{"compound": "VZn3", "space_group": "Pm-3m", "system": "at 8 GPa", "method": "PET-OMAD-S (machine-learned potential)", "polycrystalline longitudinal sound velocity [km s⁻¹]": 5.828, "transverse sound velocity v_t of the polycrystalline aggregate [km s⁻¹]": 3.137, "Θ_D (elastic) [K]": 448.7}
{"compound": "Sm-type Li", "method": "PBEsol", "average DOS within approximately ±0.4 eV of the Fermi level [states/eV per atom]": 0.472, "polycrystalline shear modulus in the Voigt-Reuss-Hill approximation [GPa]": 4.99, "Young's modulus E in the Hill approximation [GPa]": 13.34, "structural energy difference ΔE relative to the bcc phase [meV atom⁻¹]": -1.18, "ν_H": 0.338, "polycrystalline longitudinal sound velocity [km s⁻¹]": 5.952, "experiment": "Li (Im-3m): shear modulus = 4 GPa (298 K, Hill average of elastic constants measured by nanoindentation), Poisson's ratio = 0.362, longitudinal speed of sound = 6030 m/s; Li (bcc, Im-3m): Young's modulus = 11.47 GPa (83 K)"}